AlBrS (P3m1) / r2SCAN+rVV10 / computed smallest direct gap: 3.10 eV
Ba2O6VW (P1) / r2SCAN+U / computed smallest direct gap: 1.08 eV
AlMoO4 (P-1) / hybrid DFT (HSE06) / computed smallest direct gap: 1.81 eV
indium(III) arsenide (InAs) / hybrid DFT (HSE06) / computed smallest direct gap: 0.43 eV [expt.: band gap = 0.42 eV (at 2 K, by photoluminescence, on a single crystal)]
F4ORbRh (C2/m) / r2SCAN+rVV10 / computed smallest direct gap: 0.28 eV
Sr4Mn4O11 (Cm) / r2SCAN+U / computed smallest direct gap: 1.16 eV
CuSrTe3Y (Cmcm) / hybrid DFT (HSE06) / computed smallest direct gap: 1.52 eV
BaMg3Se4 (I-42m) / HSEsol / computed smallest direct gap: 2.49 eV / density: 4.12 g/cc / E_compound − E_competing phases: 114 meV atom⁻¹
rhombohedral CsGeCl3 (R3m) / hybrid DFT (HSE06) / computed smallest direct gap: 2.81 eV
half-Heusler MgNaP / hybrid DFT (HSE06) / computed smallest direct gap: 2.33 eV
AsHg4I5 (Cmce) / hybrid DFT (HSE06) / computed smallest direct gap: 1.83 eV
sodium metaborate (NaBO2) (P21/c) / DFT (PBEsol) / computed smallest direct gap: 4.42 eV
GeHf2O6 (C2/c) / DFT (PBE) / computed smallest direct gap: 3.13 eV
Bi2Ca2CsNa (P-3m1) / hybrid DFT (HSE06) / computed smallest direct gap: 1.23 eV
Cs2ZrF6 (P-3m1) / r2SCAN0 / computed smallest direct gap: 10.61 eV / density: 4.47 g/cc / E_compound − E_competing phases: -31 meV atom⁻¹
CsTeF7 (R3) / hybrid DFT (HSE06) / computed smallest direct gap: 5.91 eV